Computed values

With PET-OMat-S (machine-learned potential), we obtain for As3 Co2 Ni3 Pd1 (Amm2) an atomic volume of 12.8 A^3/atom.

Calculations on Al5 Sn1 (Cmmm) with HSE yield an atomic volume of 18.1 A^3/atom.

With LDA, we obtain for N2 Ta1 Ti1 (P-62m) an atomic volume of 9.9 A^3/atom.

With r²SCAN, we obtain for YSc2AlN4 (Cmmm) an atomic volume of 11.5 A^3/atom.

Calculations on Eu3Mg2Cu2P4 (P-3m1) with MACE-MPA-0 (machine-learned potential) yield an atomic volume of 20.6 A^3/atom.

With MACE-MPA-0 (machine-learned potential), we obtain for Cd5 Se4 Te4 Zn3 (R3m) an atomic volume of 30.9 A^3/atom.

Calculations on C40 CrSi2 with LDA yield an atomic volume of 11.3 A^3/atom. As measured, it has a volume of 12.02 Å³/atom (diffraction).

Calculations on Ca8 N4 Se1 (F-43m) with HSE yield an atomic volume of 23.1 A^3/atom.